Formula; Space group; Case; Method; Remark; Result; measured
ZrSi2N4; R3m; -; PET-OMat-S (machine-learned potential); -; volume 10.7 Å^3/atom; -
6H-SiC; P63mc; started as P63mc; PBE; -; volume 10.5 Å^3/atom; volume = 10.36 Å³/atom (6-layer polytype, diffraction)
H12CrAs4Cl2I; C2/m; -; PET-OMat-S (machine-learned potential); doubtful: it relaxed to a cell whose proportions differ from the given one's by over 8%; formation energy -0.15 eV per atom; -
monoclinic FeNa₂O₆S₂; C2/m; -; r²SCAN; -; magnetic moment per atom 0.00 μ_B/atom; -
cubic BaFeO₃; Pm3̄m; non-spin-polarized; r²SCAN; -; energy relative to the ferromagnetically initialized state 1764 meV per Fe atom; -
tetragonal AgMo₄; I4/mmm; -; SevenNet-l3i5 (machine-learned potential); -; elastic stiffness coefficient c44 43.93 GPa; -
monoclinic ordered Ge₁.₅Si₁.₅N₄; C2; under uniaxial strain of +2.4% in the [100] direction; PET-OMat-S (machine-learned potential); -; volume 10.8 Å^3/atom; -
ZrFe6Ge6; P6/mmm; +2.4% biaxial strain in the (11-20) plane; SCAN; -; computed energy gap 0.00 eV; -
trigonal CIn₂NTi₄; P3̄m1; under uniaxial strain of +1.5% in the [112̄0] direction; PBEsol; -; strain averaged over the two transverse directions -0.318 %; -
monoclinic CCu₄O₆Si; C2; -; PBE; -; volume 14.8 Å^3/atom; -
L13 CuPt₃; -; -; PET-OMAD-S (machine-learned potential); -; formation energy -0.12 eV per atom; -
HfSTe; -; two-dimensional structure, in-plane strain: -0.5%, biaxial; HSE06; doubtful: so small a gap may close between the k-points; computed energy gap 0.07 eV; -
orthorhombic O₆PbSrTiZr; Pmm2; +3% [001] uniaxial strain, lateral dimensions fixed; SCAN; -; hole eff. mass (directional harmonic avg.) 0.595 m_0; -
trigonal HfN₃TiZr; P3m1; biaxially strained by +2.25% in the (0001) plane, cell otherwise fixed; PBEsol; -; "average DOS within approximately ±0.2 eV of the Fermi level 0.363 states/eV per atom; strain energy E_s 20.14 meV atom⁻¹; half-trace of the in-plane stress tensor (compression negative) 12.91 GPa"; -
tetragonal Al₂O₆SrTi; P4/mmm; same cell size and shape as SrAl₂ZrO₆; PBEsol; -; CBM effective mass 0.90 m_0; -
cubic CoNiV₆; Pm3̄; under uniaxial strain of +3% in the [001] direction; r²SCAN; -; "average DOS within approximately ±0.2 eV of the Fermi level 1.007 states/eV per atom; strain energy E_s 11.78 meV atom⁻¹; applied uniaxial stress (σ > 0 for tension) 10.15 GPa"; -